Computed values

formula  symmetry  functional  result  measured
C11H12O5N2  P1, triclinic  r2SCAN+rVV10  hole mass (at 9° from the normal to the ab plane) 6.0 m_e; hole mass (at 6° from b) 12 m_e; hole mass (at 6° from the normal to the bc plane) 17 m_e  -
AlPt2  Pmma, orthorhombic  r²SCAN  formation energy -0.91 eV/atom  formation enthalpy -264 kJ/mol (quoted from the de Boer 1988 and Pretorius 1991 compilations)